Calculated properties

DFT (r2SCAN) gives SbNb2AsO10 (space group Pm) (+2.4% biaxial strain in the (001) plane) (remark: doubtful) a density of states within about 0.4 eV of the Fermi level of 0.059 states/eV per atom and an energy relative to the unstrained cell of 12.01 meV/atom.
DFT (PBEsol) gives W3MoO12 (space group I4mm, #107) (-0.5% equibiaxial strain in (001)) an energy relative to the unstrained cell of 1.101 meV/atom and a mean in-plane stress, positive in tension of -2.244 GPa.
DFT (PBE) predicts that a freestanding sheet of Mo2ReS5Se (uniaxially strained by +1% along a shortest lattice vector) (remark: doubtful) has a work function of 4.46 eV.
PET-MAD-S 1.6 (machine-learned potential) gives Zn2GeSiN4 (space group Pc, #7) (+1.5% equibiaxial strain in (010)) an energy relative to the unstrained cell of 5.820 meV/atom and a mean in-plane stress, positive in tension of 5.737 GPa.
DFT (PBE) gives CaMg4Fe (space group Pmma, #51) a largest spin moment on one atom of 2.340 μB.
DFT (PBEsol) predicts that Ce2Ru3Pt3B4 (space group P6/mmm) (+0.75% uniaxial strain along [0001]) has a volume of 13.5 Å³ per atom.
DFT (PBE) gives spinel Co3O4 ([001], [110] shear strain component = +5.4%) a largest spin moment on one atom of 2.161 μB, an energy relative to the unstrained cell of 7.769 meV/atom and a shear stress of 4.849 GPa. Experiment gives unstrained Co3O4 (normal spinel, Fd-3m) an ordered moment of 3.02 μB (for Co).
PBE+U gives GdLaSiP9 (space group P21/m, #11) a lattice constant a of 5.519 Å, a lattice constant b of 9.736 Å, a lattice constant c of 9.845 Å and a β of the conventional cell of 104.8 °.